Simulation summary

crystal & space group & case & functional & volume [Å³/atom] & lab value \\
\hline
V2PbNaF9 & C2/c, monoclinic & - & PBE+U & 14 & - \\
CsNaClI & P4/mmm, tetragonal & - & PET-OMAD-S (machine-learned potential) & 42 & - \\
silicon carbide (SiC) & Pmma, orthorhombic & - & optB88-vdW & 11 & SiC (R3m): volume = 10.33 Å³/atom (diffraction) \\
VHfO4 & Cmmm, orthorhombic & +0.8% [100] uniaxial strain & PBEsol & 11 & - \\
Sc2Ge2Te5 & P-3m1, trigonal & - & rev-vdW-DF2 & 29 & - \\
Hf3TiO8 & Amm2 & - & PBEsol & 11 & - \\
zinc-blende mercury selenide & F-43m, cubic & - & PBEsol & 30 & volume = 28.15 Å³/atom (diffraction) \\
titanium nitride (TiN) & P6_3/mmc, hexagonal & - & PBEsol & 10 & TiN (Fm-3m): volume = 9.49 Å³/atom (diffraction) \\
Ru2LaRbO6 & P4/mmm, tetragonal & - & MACE-MPA-0 (machine-learned potential) & 13 & - \\
AlIn2P3 & P3m1, trigonal & biaxial ε_∥ = +2%, (11-20) plane & PET-OMat-S (machine-learned potential) & 25 & - \\
Al2SeS & Pmn21 & +0.5% uniaxial strain along [001] & PBE & 26 & - \\
NbTiCSi & R3m, rhombohedral & - & PBE & 14 & - \\